Calculated properties

| formula | space group | method | formation energy from the elements [eV atom⁻¹] | observed |
|---|---|---|---|---|
| Ti2Cu3 | C2/m | DFT-r2SCAN | -0.05 | Ti2Cu3 (P4/nmm): formation enthalpy = -0.09701 eV/atom (calorimetry) |